First-principles data

NaMg2AlS4 (space group I-42m), Si substituting for Al, 1 in 8 by hybrid DFT (HSE06) -> theoretical largest gap near E_F 3.631 eV, theoretical HOMO-LUMO energy gap ΔE_HL 0.556 eV, total spin magnetic moment of the cell 1 μB, largest local magnetic moment (spin contribution) 0.233 μB
Cs2CaMnF6 (space group Fm-3m), substitutional oxygen on the fluorine site, sublattice concentration 1/18 by DD-r2SCANH -> theoretical largest gap near E_F 6.173 eV, theoretical HOMO-LUMO energy gap ΔE_HL 6.173 eV, total spin magnetic moment of the cell 14 μB, largest local magnetic moment (spin contribution) 4.542 μB
BaB2SiSe6 (space group P1) by WC -> theoretical largest gap near E_F 2.394 eV, theoretical HOMO-LUMO energy gap ΔE_HL 2.394 eV
MgCd4Hg3S8 (space group P3m1) by AM05 -> theoretical largest gap near E_F 0.634 eV, theoretical HOMO-LUMO energy gap ΔE_HL 0.634 eV
In3AlP2As2 (space group Amm2) by hybrid DFT (HSE06) -> theoretical largest gap near E_F 1.298 eV, theoretical HOMO-LUMO energy gap ΔE_HL 1.298 eV
alpha-silver aluminate by DSH -> theoretical largest gap near E_F 3.287 eV, theoretical HOMO-LUMO energy gap ΔE_HL 3.287 eV; vs experiment: optical gap = 3.6 eV (powder, diffuse reflectance)
Be2CuGaTe4 (space group I-42m), substitutional indium on the gallium site, sublattice concentration 1/4 by AK13 -> theoretical largest gap near E_F 1.399 eV, theoretical HOMO-LUMO energy gap ΔE_HL 1.399 eV
Cu2O (cuprous oxide) (space group Pn-3m), substitutional beryllium on the copper site, Be doping level: 3.12% by hybrid DFT (HSE06) -> theoretical largest gap near E_F 1.685 eV, theoretical HOMO-LUMO energy gap ΔE_HL 0.000 eV; vs experiment: undoped Cu2O (cuprite, Pn-3m): band gap = 2.17 eV (single crystal, 1.2 K, optical absorption)
Cd2Zn3SSe4 (space group C2), neutral Zn-on-Cd antisite, 40-atom cell by DD-PBE0 -> theoretical largest gap near E_F 2.122 eV, theoretical HOMO-LUMO energy gap ΔE_HL 2.122 eV
SrPbHf2O6 (space group Amm2), Se substituting for O (site 4 of 4), 1 in 18 by GW (G0W0 from r2SCAN) -> theoretical largest gap near E_F 4.244 eV, theoretical HOMO-LUMO energy gap ΔE_HL 4.244 eV
K2Pd3Te4 (space group Fmmm) by HSE12 -> theoretical largest gap near E_F 1.196 eV, theoretical HOMO-LUMO energy gap ΔE_HL 1.196 eV
Li4CuCl5 (space group R3m), substitutional palladium on the lithium site (site 3 of 4), sublattice concentration 1/16 by hybrid DFT (HSE06) (remark: doubtful) -> theoretical largest gap near E_F 1.786 eV
InCdBr3 (space group Pnma), substitutional selenium on the bromine site (2-fold site), sublattice concentration 1/24 by revPBE0 -> theoretical largest gap near E_F 2.070 eV, theoretical HOMO-LUMO energy gap ΔE_HL 2.070 eV, total spin magnetic moment of the cell 1 μB, largest local magnetic moment (spin contribution) 0.352 μB
In4GaPSb4 (space group Cm), neutral antimony-on-indium antisite defect (site 1 of 4), 30 atoms per supercell by PBE0-1/3 -> theoretical largest gap near E_F 1.914 eV, theoretical HOMO-LUMO energy gap ΔE_HL 1.914 eV
Ge7SSe2Te4 (space group Cm) by hybrid DFT (HSE06) -> theoretical largest gap near E_F 0.628 eV, theoretical HOMO-LUMO energy gap ΔE_HL 0.628 eV
KAgSe (space group P4/nmm) by hybrid DFT (HSE06) -> theoretical largest gap near E_F 1.373 eV, theoretical HOMO-LUMO energy gap ΔE_HL 1.373 eV
In5Ga2P5As2 (space group Cm), substitutional mercury on the indium site (site 1 of 5), sublattice concentration 1/15 by hybrid DFT (HSE06) -> theoretical largest gap near E_F 0.788 eV, theoretical HOMO-LUMO energy gap ΔE_HL 0.000 eV
MgCd3SeTe3 (space group R3m), neutral Se-on-Te antisite (site 1 of 3), 32-atom cell by GW (G0W0 from r2SCAN) -> theoretical largest gap near E_F 1.583 eV, theoretical HOMO-LUMO energy gap ΔE_HL 1.583 eV
YAP (yttrium orthoaluminate), substitutional hydrogen on the oxygen site (5-fold site), H doping level: 4.17% by DFT (PBEsol) -> theoretical largest gap near E_F 4.627 eV, theoretical HOMO-LUMO energy gap ΔE_HL 0.412 eV
RbCaCl3 (rubidium calcium chloride) (space group R3c), neutral rubidium-on-calcium antisite defect, 40 atoms per supercell by hybrid DFT (HSE06) -> theoretical largest gap near E_F 6.255 eV, theoretical HOMO-LUMO energy gap ΔE_HL 0.103 eV, total spin magnetic moment of the cell 1 μB, largest local magnetic moment (spin contribution) 0.119 μB
GeSi2C3 (space group Cm) by hybrid DFT (HSE06) -> theoretical largest gap near E_F 1.143 eV, theoretical HOMO-LUMO energy gap ΔE_HL 1.143 eV
Pb6S5Te (space group P-3m1), neutral sulfur vacancy defect (site 3 of 3), 36 atoms per supercell by hybrid DFT (HSE06) -> theoretical largest gap near E_F 0.476 eV, theoretical HOMO-LUMO energy gap ΔE_HL 0.463 eV
ZnO (zinc oxide) (space group P3m1) by hybrid DFT (HSE06) -> theoretical largest gap near E_F 2.485 eV, theoretical HOMO-LUMO energy gap ΔE_HL 2.485 eV; vs experiment: ZnO (P63mc): band gap = 3.2 eV (bulk)
MgZrTiO5 (space group Cmc21), substitutional nitrogen on the oxygen site (site 5 of 5), N doping level: 3.33% by hybrid DFT (HSE06) (remark: doubtful: the cells may be in different spin or electronic states, so their differences needn't come from the stated change) -> theoretical largest gap near E_F 2.259 eV, theoretical HOMO-LUMO energy gap ΔE_HL 2.259 eV